When Fe replacing Au (Fe(Au)) in tetragonal Sr2CoAuN [P4/mmm] (1 in 6) is calculated with r²SCAN (remark: doubtful), the a is 5.401 Å, the c-axis lattice parameter is 3.579 Å, the avg. dopant–NN distance (14 neighbors) is 3.454 Å and the lattice volume change on a per-atom basis is 1.671 %.

We ran r²SCAN on Sn substituting for Ga (site 1 of 2) in In2Ga2Al3N7 [R3m] (1 in 6) and found that its a is 3.255 Å, its c-axis lattice parameter is 56.60 Å, its avg. dopant–NN distance (4 neighbors) is 2.090 Å and its lattice volume change on a per-atom basis is 2.141 %.

When monoclinic CaBiSbO4 [C2/m] is calculated with r²SCAN, the a is 11.15 Å, the b-axis length is 3.539 Å, the c-axis lattice parameter is 13.07 Å, the crystal density is 6.142 g/cm³, the mean nearest-neighbour distance is 2.131 Å and the β angle of the conventional unit cell is 114.3 deg.

When Ta4NbMo5 [P4/mmm] is calculated with r²SCAN, the a is 3.217 Å, the c-axis lattice parameter is 16.09 Å, the crystal density is 12.93 g/cm³, the mean nearest-neighbour distance is 2.785 Å and the minimum nearest-neighbour distance is 2.784 Å.

We ran PBEsol on UNi2In [Fm-3m] and found that its a is 6.377 Å.

We ran r2SCAN+D3(BJ) on Nb substituting for Ta (4-fold site) in Ta2W2S7Te [P1] (1 in 4) and found that its a is 3.236 Å, its b-axis length is 5.717 Å, its c-axis lattice parameter is 13.11 Å, its avg. dopant–NN distance (4 neighbors) is 2.433 Å and its lattice volume change on a per-atom basis is 0.034 %.

We ran r²SCAN on tetragonal Hf3Si2 [P4/mbm] and found that its a is 6.999 Å and its c-axis lattice parameter is 3.661 Å. As measured, Hf3Si2 (P4/mbm) has a = 6.982 Å (powder, Debye-Scherrer X-ray diffraction).

When B11 TiAu [P4/nmm] is calculated with r²SCAN, the a is 3.325 Å and the c-axis lattice parameter is 6.087 Å. When TiAu (P4/nmm) is measured, a = 3.335, c = 6.028 Å.

We ran r²SCAN on P replacing In (P(In)) in rh-diindium trioxide (1 in 16) and found that its a is 5.478 Å, its c-axis lattice parameter is 14.76 Å, its avg. dopant–NN distance (6 neighbors) is 2.273 Å and its lattice volume change on a per-atom basis is 0.283 %.

We ran r²SCAN on Ni replacing Au (Ni(Au)) (6-fold site) in orthorhombic Au7ZnIn2Sb2 [Fmmm] (1 in 14) and found that its a is 5.587 Å, its b-axis length is 5.588 Å, its c-axis lattice parameter is 33.08 Å, its avg. dopant–NN distance (6 neighbors) is 2.698 Å and its lattice volume change on a per-atom basis is -1.954 %.

We ran PBEsol on Ag substituting for Fe in D019 Fe3Ga [P63/mmc] (16.7% Ag) and found that its a is 5.208 Å, its c-axis lattice parameter is 4.202 Å, its avg. dopant–NN distance (12 neighbors) is 2.617 Å and its lattice volume change on a per-atom basis is 7.295 %.

We ran PBEsol on Ag substituting for Sn (site 2 of 2) in PbSn4Te5 [C2/m] (1 in 12) and found that its a is 7.637 Å, its b-axis length is 4.429 Å, its c-axis lattice parameter is 18.44 Å, its avg. dopant–NN distance (6 neighbors) is 3.005 Å and its lattice volume change on a per-atom basis is -2.139 %.

We ran r²SCAN on Al replacing Pb (Al(Pb)) in tetragonal CaPb4S5 [I4/m] (1 in 12) and found that its a is 9.318 Å, its c-axis lattice parameter is 5.887 Å, its avg. dopant–NN distance (6 neighbors) is 2.623 Å and its lattice volume change on a per-atom basis is -1.901 %.

When monoclinic K2CdSnS4 [C2] is calculated with HSE06, the a is 9.595 Å, the b-axis length is 9.203 Å, the c-axis lattice parameter is 7.147 Å and the β angle of the conventional unit cell is 131.9 deg.

We ran PBEsol on DyAg2In [Fm-3m] and found that its a is 6.902 Å, its crystal density is 9.960 g/cm³, its mean nearest-neighbour distance is 2.989 Å and its minimum nearest-neighbour distance is 2.989 Å. In experiments on it, a = 6.87 Å (diffraction).

When 2H-silver aluminium oxide is calculated with r²SCAN, the a is 2.880 Å and the c-axis lattice parameter is 12.26 Å. When it is measured, a = 2.896, c = 12.219 Å (2H, single crystal, X-ray diffraction).

We ran r²SCAN on Pt replacing Ir (Pt(Ir)) in tetragonal Ti2Ir2Au [P4/mbm] (1 in 12) and found that its a is 7.375 Å, its c-axis lattice parameter is 2.930 Å, its avg. dopant–NN distance (11 neighbors) is 2.762 Å and its lattice volume change on a per-atom basis is 0.265 %.

When Ta replacing Nb (Ta(Nb)) in cubic Rb2NbCl6 [Fm-3m] (1 in 4) is calculated with r²SCAN, the a is 10.07 Å, the avg. dopant–NN distance (6 neighbors) is 2.389 Å and the lattice volume change on a per-atom basis is 0.072 %.

We ran PBEsol on C substituting for O (6-fold site) in hexagonal Gd2O3 [P-3m1] (1 in 18) and found that its a is 3.720 Å, its c-axis lattice parameter is 5.869 Å, its avg. dopant–NN distance (6 neighbors) is 2.647 Å and its lattice volume change on a per-atom basis is 1.375 %.

We ran r²SCAN on YPtAg2 [I4/mmm] and found that its a is 4.055 Å and its c-axis lattice parameter is 9.167 Å.

We ran r²SCAN on In replacing Ge (In(Ge)) in orthorhombic ordered Sn0.125Ge0.125Si0.75 [Amm2] (1 in 4) and found that its a is 3.983 Å, its b-axis length is 7.906 Å, its c-axis lattice parameter is 11.37 Å, its avg. dopant–NN distance (4 neighbors) is 2.583 Å and its lattice volume change on a per-atom basis is 1.315 %.

We ran HSE06 on monoclinic Lu2Ge2O7 (lutetium digermanate) [C2/m] and found that its a is 6.863 Å, its b-axis length is 9.040 Å and its c-axis lattice parameter is 4.960 Å.

We ran PBEsol on SrCr2As2 [I4/mmm] (remark: not the ground state) and found that its a is 3.967 Å and its c-axis lattice parameter is 12.13 Å. Measurements on SrCr2As2 (I4/mmm) find a = 3.918, c = 13.05 Å.

When Sb replacing Si (Sb(Si)) in trigonal Fe2Si (diiron silicide) [P-3m1] (8.33% Sb) is calculated with r²SCAN (remark: doubtful), the a is 3.940 Å, the c-axis lattice parameter is 4.879 Å, the avg. dopant–NN distance (8 neighbors) is 2.492 Å and the lattice volume change on a per-atom basis is 3.087 %.